- PtK$_2$O$_2$ (Immm): r²SCAN shear modulus 20 GPa, tensile modulus 55 GPa
- Mo$_2$MgLa$_4$O$_{12}$ (P$\bar{1}$): r2SCAN+U computed band gap E$_g$ 1.52 eV
- Zn$_2$MnBa$_2$Sb$_2$O$_2$ (I4/mmm): r²SCAN (remark: the magnetic order is undecided) maximum local magnetic moment 4.10 μB, μ$_{0M}$ 0.29 T, modulus of the electron spin polarization P(E$_F$) 57 %, energy advantage of parallel spin alignment over the best alternative arrangement -3 meV per magnetic atom
- foordite (tin niobate): r2SCAN with the gap of HSE06, with independent particles largest principal refractive index in the long-wavelength limit 2.56, single-oscillator energy E$_0$ 5.3 eV
- YHg (Pm-3m): revTPSS net spin moment 0.00 μB per atom
- RuB2 (P6/mmm): r²SCAN compression modulus 299 GPa [expt.: RuB2 (Pmmn): bulk modulus = 281 GPa (X-ray diffraction under pressure)]
- Al$_2$GaNi$_5$ (Cmmm): r²SCAN RMS Fermi velocity v$_F$,rms 3.78 10⁵ m/s, plasma frequency for light polarized along a 4.39 eV, b-axis plasma frequency 3.61 eV, plasma frequency for light polarized along c 3.88 eV
- γ-silicon nitride: r2SCAN with independent particles and HSE06's gap Abbe coefficient 59.2, difference in optical absorption threshold between polarizations 0.00 eV, ion-clamped dielectric constant within the independent-particle approximation (IPA) 4.63, maximum theoretical power conversion efficiency (PCE) of a solar absorber layer 500 nm thick 0.0 %, α at λ = 589 nm 0.00 per μm [expt.: Si3N4 (P63/m): electronic permittivity = 4]
- BaRb$_2$O$_2$ (Pbcn), (100)-oriented surface: r²SCAN surface formation energy 0.27 J m⁻²
- Ti$_4$YCa$_3$O$_{12}$ (Pm): r2SCAN+rVV10 shear modulus 108 GPa, tensile modulus 275 GPa
- Zr3GeSi (Cmmm): r²SCAN net spin moment 0.00 μB per atom
- InZr4N3 (P63/mmc), (10-10) surface: r²SCAN surface formation energy 1.81 J m⁻²
- Zr$_5$Sb$_3$S (P6$_3$/mcm), (11$\bar{2}$2)-oriented surface: PBEsol surface formation energy 1.22 J m⁻²
- Al$_2$Nb$_3$N (P4$_1$32), (520)-oriented surface: r²SCAN surface formation energy 2.42 J m⁻²
- InAu$_2$Mg$_7$ (I4/mmm): Ziman's formula (on r2SCAN's electron-phonon coupling, with PBEsol's spin-orbit correction) relative increase in electron-phonon resistivity with temperature at 300 K in r²SCAN (spin-orbit correction included, if any) 0.363 % per K
- WTe$_3$O$_{12}$ (P$\bar{1}$), temperature: 300, grain: 20, mass of: O, mass: 64.0: Boltzmann equation in the hybrid HSE06, with O's mass set to 64 mean LTC at 300 K and 20 nm grain size from BTE calculations with the HSE06 hybrid functional after changing one element's atomic mass 6.46 W m-1 K-1
- erbium disilicate (C2/m): r²SCAN (remark: 4f moments left out) net spin moment 0.00 μB per atom
- Ra$_2$Ge (Pnma): HSE06 mass per unit volume 6.71 g/cm³, formation energy ΔE$_{cp}$ relative to the most competing phases -39 meV per atom
- Ag$_2$KAsO$_4$ (I$\bar{4}$2m): r2SCAN+rVV10 cell volume per atom 15.0 Å3/atom [expt.: volume = 15.42 Å³/atom (293 K, diffraction)]
- InAuTi$_6$ (Pm$\bar{3}$), (211)-oriented surface: PBEsol electron work function 3.92 eV
- Sc$_2$MgO$_4$ (Cmce), (001)-oriented surface: r²SCAN (remark: perhaps lowered by a distortion) surface formation energy 0.90 J m⁻²
- Mg$_2$BaS$_3$ (Cmcm): r2SCAN+rVV10 compression modulus 52 GPa
- tetragonal Al2BiP (I-42d, No. 122): HSE06+D3 E$_f$ -0.26 eV per atom
- V$_5$C$_2$ (C2/m), (041)-oriented surface: r²SCAN electron work function 3.69 eV
- Pd$_3$Se$_8$ (R$\bar{3}$): r2SCAN, from the optical spectrum ω$_p$,intra 2.87 eV
- C-type lutetium(III) oxide: r²SCAN BTE-calculated LTC along the a axis at 300 K using r2SCAN 13.79 W m-1 K-1, κ$_{ph}$(300 K) parallel to b from the Peierls–Boltzmann equation at the r²SCAN level 13.79 W m-1 K-1, lattice thermal conductivity κ$_L$ in the c direction at 300 K from the phonon BTE with the r2SCAN functional 13.79 W m-1 K-1, phonon mean-free-path at a normalised accumulated thermal conductivity of 0.5 at 300 K (Peierls–Boltzmann equation, r²SCAN) 158.1 nm, isotropic average of the lattice thermal conductivity tensor at 300 K without isotopic disorder (phonon Boltzmann equation, r2SCAN meta-GGA) 13.85 W m-1 K-1, four-phonon contribution to the total scattering rate of heat-carrying phonons at 300 K (BTE, r2SCAN) 2.4 % [expt.: thermal conductivity = 12.5 W/(m K) (295 K), thermal conductivity = 12.2 W/(m K) (bixbyite, 298 K, undoped)]
- GaScO$_3$ (Pna2$_1$): r²SCAN optical permittivity ε$_{opt}$ 4.00
- In$_5$La (Immm): r²SCAN net spin moment 0.00 μB per atom
- orthorhombic Sr2TmTaO6 (Imm2, No. 44), (0 1 0) slab: r²SCAN surface formation energy 1.16 J m⁻²
- famatinite-type Cu$_3$AsSe$_4$: isotropic Eliashberg theory in r2SCAN isotropic Migdal–Eliashberg critical temperature 0.0 K
- Sr$_5$Si$_2$Bi (I4/mcm): r2SCAN+rVV10 shear modulus 27 GPa, tensile modulus 64 GPa
- powellite (calcium molybdate): r2SCAN with independent particles and HSE06's gap Abbe coefficient 31.2, difference in optical absorption threshold between polarizations 0.16 eV, ion-clamped dielectric constant within the independent-particle approximation (IPA) 4.10, maximum theoretical power conversion efficiency (PCE) of a solar absorber layer 500 nm thick 0.0 %, α at λ = 589 nm 0.00 per μm